| formula | symmetry | case | functional | remark | result | expt. |
|---|---|---|---|---|---|---|
| 4Hb-TaS2 | P63/mmc | Na substituting for Ta (site 2 of 2), 1 in 12 | r2SCAN+SOC | - | density of states N(E) averaged over approximately EF ± 0.4 eV 0.459 states/eV per atom | - |
| PtPdSi2 | Pmc21 | Ge substituting for Si (next to 2 Pd, 4 Pt and 2 Si), 6.25% Ge | DFT-PBEsol | - | density of states N(E) averaged over approximately EF ± 0.4 eV 0.258 states/eV per atom | - |
| CuAu3Ag2In4Sn2 | #42 | - | DFT (LDA) | - | density of states N(E) averaged over approximately EF ± 0.4 eV 0.341 states/eV per atom; ΔH_mix relative to Au2AgIn2Sn (P-4m2) and Cu2AgIn2Sn (P-4m2) -0.396 meV per atom | - |
| Ag8In2Sn | #2 | neutral In vacancy (V_{In}), 33-atom supercell | DFT-r2SCAN | - | density of states N(E) averaged over approximately EF ± 0.4 eV 0.278 states/eV per atom | - |
| TaNi2Te3 | - | Mn incorporated on the Ni sublattice (Mn_{Ni}) (9-fold site) in a sheet, on 1 of 12 sublattice sites | WC | - | density of states N(E) averaged over approximately EF ± 0.4 eV 0.572 states/eV per atom; spin polarization near EF -5.70 %; net spin magnetisation per cell 3.869 μB; largest atomic spin magnetic moment 3.090 μB | - |
| V3C2 | #63 | - | DFT-PBEsol | - | density of states N(E) averaged over approximately EF ± 0.4 eV 0.499 states/eV per atom | - |
| Mg2Sc3Ag | P4/mmm | Li substituting for Ag, 25% Li | DFT-PBEsol | - | density of states N(E) averaged over approximately EF ± 0.4 eV 1.108 states/eV per atom | - |
| Pd2P | Cmc21 | - | r2SCAN+SOC | - | density of states N(E) averaged over approximately EF ± 0.4 eV 0.339 states/eV per atom | - |
| CaPt3B | #6 | - | DFT-HSE06 | - | density of states N(E) averaged over approximately EF ± 0.4 eV 0.276 states/eV per atom | - |
| TiPt12In3 | #123 | - | DFT (LDA) | - | density of states N(E) averaged over approximately EF ± 0.4 eV 0.597 states/eV per atom | - |
| Fe5Ni3 | Cmmm | neutral Fe-on-Ni antisite (next to 8 Fe and 4 Ni), 32-atom cell | DFT-r2SCAN | doubtful: it relaxed to a cell whose proportions differ from the given one's by over 8% | density of states N(E) averaged over approximately EF ± 0.4 eV 0.707 states/eV per atom; spin polarization near EF -61.49 %; net spin magnetisation per cell 66.63 μB; largest atomic spin magnetic moment 2.963 μB | - |
| NbMo2Se4Te2 | - | neutral Mo vacancy (next to 6 Se) in a sheet, 27-atom cell | DFT-r2SCAN | - | density of states N(E) averaged over approximately EF ± 0.4 eV 0.474 states/eV per atom | - |
| fluorite-type PtIn2 | - | Mg incorporated on the In sublattice (Mg_{In}), on 1 of 16 sublattice sites | r2SCAN+SOC | - | density of states N(E) averaged over approximately EF ± 0.4 eV 0.396 states/eV per atom | - |
| In3GaS4Te2 | #8 | neutral Te-on-S antisite defect (Te_{S}) (site 2 of 4), 30-atom supercell | DFT-PBEsol | - | density of states N(E) averaged over approximately EF ± 0.4 eV 0.094 states/eV per atom | - |
| TaRhNiZn | #119 | Nb incorporated on the Ta sublattice (Nb_{Ta}), on 1 of 8 sublattice sites | DFT-PBEsol | doubtful: the average over energy may be far from the value at the Fermi level itself, and can even change the other way | density of states N(E) averaged over approximately EF ± 0.4 eV 0.567 states/eV per atom | - |
| Mg2Pt5As2 | #123 | - | DFT-r2SCAN | - | density of states N(E) averaged over approximately EF ± 0.4 eV 0.319 states/eV per atom | - |
| Co3Si | #194 | W incorporated on the Si sublattice (W_{Si}), on 1 of 6 sublattice sites | DFT-r2SCAN | - | density of states N(E) averaged over approximately EF ± 0.4 eV 1.055 states/eV per atom | - |
| Ba2In7Al | #21 | - | DFT-r2SCAN | - | density of states N(E) averaged over approximately EF ± 0.4 eV 0.271 states/eV per atom | - |
| Ta2WAl | #123 | Zn incorporated on the Al sublattice (Zn_{Al}), on 1 of 8 sublattice sites | DFT-r2SCAN | - | density of states N(E) averaged over approximately EF ± 0.4 eV 0.517 states/eV per atom | - |
| VPt3 | Pm-3m | Hf substituting for V, 1 in 8 | optB88-vdW | - | density of states N(E) averaged over approximately EF ± 0.4 eV 1.001 states/eV per atom; spin polarization near EF 62.90 %; net spin magnetisation per cell 8.615 μB; largest atomic spin magnetic moment 1.468 μB | - |
| CoCu4Al2 | I4mm | - | DFT-PBEsol | - | density of states N(E) averaged over approximately EF ± 0.4 eV 0.625 states/eV per atom; spin polarization near EF -47.01 %; largest atomic spin magnetic moment 1.562 μB | - |
| UCu2Si2 | #139 | - | PBEsol+SOC | - | density of states N(E) averaged over approximately EF ± 0.4 eV 1.232 states/eV per atom; largest atomic spin magnetic moment 1.726 μB; magnitude of the largest atomic orbital magnetic moment 2.140 μB | ordered moment = 2 μB (for U, neutron powder diffraction) |
| Co6HfGe4 | #187 | - | DFT-r2SCAN | - | density of states N(E) averaged over approximately EF ± 0.4 eV 0.703 states/eV per atom | - |
| Zr3IrN | #63 | Hf incorporated on the Zr sublattice (Hf_{Zr}) (15-fold site), on 1 of 18 sublattice sites | DFT-r2SCAN | - | density of states N(E) averaged over approximately EF ± 0.4 eV 0.536 states/eV per atom | - |
| Y3Au2Al3 | #157 | - | DFT-PBEsol | - | density of states N(E) averaged over approximately EF ± 0.4 eV 0.627 states/eV per atom | - |
| BaPdZnSb2 | Cmme | Pb substituting for Sb (4-fold site), 1 in 12 | DFT-r2SCAN | - | density of states N(E) averaged over approximately EF ± 0.4 eV 0.270 states/eV per atom | - |
| AlB2-type scandium diboride | #191 | Sb incorporated on the Sc sublattice (Sb_{Sc}), on 1 of 8 sublattice sites | DFT-PBEsol | - | density of states N(E) averaged over approximately EF ± 0.4 eV 0.300 states/eV per atom | - |
| Zr5InPb3 | #193 | - | TM | - | density of states N(E) averaged over approximately EF ± 0.4 eV 0.694 states/eV per atom | - |
| La2Pt4Ga3Si | #21 | - | DFT-r2SCAN | - | density of states N(E) averaged over approximately EF ± 0.4 eV 0.484 states/eV per atom | - |
| Ti2V5W5 | #156 | Ta incorporated on the vanadium sublattice (Ta_{V}) (next to 2 Ti, 3 V and 9 W), on 1 of 15 sublattice sites | vdW-DF3-opt1 | - | density of states N(E) averaged over approximately EF ± 0.4 eV 1.201 states/eV per atom | - |
| Sc4TeSe | #11 | Mo incorporated on the Sc sublattice (Mo_{Sc}) (11-fold site), on 1 of 16 sublattice sites | DFT-HSE06 | - | density of states N(E) averaged over approximately EF ± 0.4 eV 0.657 states/eV per atom | - |
| MnAl6 | #63 | Ni incorporated on the Al sublattice (Ni_{Al}) (site 1 of 3), on 1 of 24 sublattice sites | HSE12s | - | density of states N(E) averaged over approximately EF ± 0.4 eV 0.250 states/eV per atom | - |